DFT results

trigonal WTiHfN₃ (P3m1) was studied in PET-OMAD-S (machine-learned potential), where its bulk modulus B0 equals 289 GPa. TaNbC2 (P4/mmm) was studied in r2SCAN, where its bulk modulus B0 equals 325 GPa. Within PET-OMAD-S (machine-learned potential), monoclinic Al₃As₂Sb (Cm) is found to have a bulk modulus B0 of 60 GPa. tetragonal Ti₂NaLaO₆ (P4/mmm) was studied in MACE-MPA-0 (machine-learned potential), where its bulk modulus B0 equals 189 GPa. Li2TiWO6 (R3) was studied in PET-OMAD-S (machine-learned potential), where its bulk modulus B0 equals 117 GPa. In experiments on Sn (β, I41/amd), the bulk modulus is 55.081 GPa (isothermal). Within GFN1-xTB (tight binding), lonsdaleite-type tin is found to have a bulk modulus B0 of 58 GPa. Experiment gives InN (wurtzite, P63mc) a bulk modulus of 140 GPa (300 K, adiabatic, derived from measured elastic constants). Within PBEsol, cubic indium nitride (F4̄3m) is found to have a bulk modulus B0 of 135 GPa. Within PET-OMat-S (machine-learned potential), monoclinic Al₄PAsSb₂ (Pm) is found to have a bulk modulus B0 of 59 GPa. Ga2AlSb3 (I-4m2) was studied in AM05, where its bulk modulus B0 equals 50 GPa. Within PET-OMat-S (machine-learned potential), rhombohedral Ni₃SeO₆ (R3) is found to have a bulk modulus B0 of 160 GPa. rhombohedral ZnCdO₂ (R3m) was studied in PET-OMat-S (machine-learned potential), where its bulk modulus B0 equals 102 GPa. As measured, ZrN (Fm-3m) has a bulk modulus of 216 GPa (single crystal, from measured single-crystal elastic constants). Within PBE, rock-salt zirconium nitride (Fm3̄m) is found to have a bulk modulus B0 of 250 GPa. Within PET-MAD-S 1.6 (machine-learned potential), Ta2NbN3 (Imm2) is found to have a bulk modulus B0 of 272 GPa. Within PBEsol, orthorhombic Sn₈AuPd (C222) is found to have a bulk modulus B0 of 58 GPa. Cr3InN (Pm-3m) was studied in MACE-MPA-0 (machine-learned potential), where its bulk modulus B0 equals 122 GPa. Within PET-OMAD-S (machine-learned potential), hexagonal NbTaP₂ (P6̄) is found to have a bulk modulus B0 of 144 GPa. Cs2AuCuO4 (Amm2) was studied in SevenNet-0 (machine-learned potential), where its bulk modulus B0 equals 28 GPa. Within PET-OMat-S (machine-learned potential), HfAgGe (I4/mmm) is found to have a bulk modulus B0 of 114 GPa. tetragonal barium aluminum tantalate (P4/mmm) was studied in LDA, where its bulk modulus B0 equals 185 GPa. tetragonal Ti₂CaSrO₆ (P4/mmm) was studied in SevenNet-0 (machine-learned potential), where its bulk modulus B0 equals 172 GPa. hexagonal SiGe (P6̄m2) was studied in MACE-MPA-0 (machine-learned potential), where its bulk modulus B0 equals 82 GPa. As measured, AgCl (Fm-3m) has a bulk modulus of 44.04 GPa (face centered cubic). rock-salt silver chloride (Fm3̄m) was studied in r2SCAN+D3(BJ), where its bulk modulus B0 equals 56 GPa. rhombohedral AlNi₂Ti₂P (R3m) was studied in PET-OMat-S+D3(BJ) (machine-learned potential), where its bulk modulus B0 equals 149 GPa. cubic palladium diarsenide (Pa3̄) was studied in SevenNet-0 (machine-learned potential), where its bulk modulus B0 equals 112 GPa.